| compound | symmetry | system | functional | remark | top zone-centre optical mode [cm-1] | lab value |
|---|---|---|---|---|---|---|
| L12 TiAl<sub>3</sub> | - | -3% strain along [110], no Poisson relaxation | GGA-PBEsol | without LO-TO splitting | 384 | - |
| MgTa<sub>2</sub>Pt<sub>4</sub>Zn | R-3m | - | GGA-PBEsol | without LO-TO splitting | 337 | - |
| TaNbC2 | P-6m2 | at 20 GPa | r2SCAN meta-GGA | without LO-TO splitting | 794 | - |
| hcp Au | P6<sub>3</sub>/mmc | - | DFT-LDA | without LO-TO splitting | 153 | - |
| Ba2CdWO6 | Fm-3m | constrained to the Ba2MnWO6 lattice | GGA-PBEsol | without LO-TO splitting | 907 | unstrained Ba2CdWO6 (Fm-3m): highest zone-centre phonon 845 cm⁻¹ (powder, Raman) |
| Co6Pd2Sn3Sb | Pmm2 | - | MACE-MPA-0 (machine-learned potential) | without LO-TO splitting | 228 | - |
| CdHgSSe | P3m1 | -0.8% biaxial strain in the (0001) plane | Stillinger-Weber (force field) | without LO-TO splitting | 360 | - |
| C<sub>14</sub>H<sub>10</sub> | P2<sub>1</sub> | at p = 1.5 GPa | rVV10 | without LO-TO splitting | 3149 | C14H10 (P21) at ambient pressure: highest zone-centre phonon 3088 cm⁻¹ (295 K, Raman scattering) |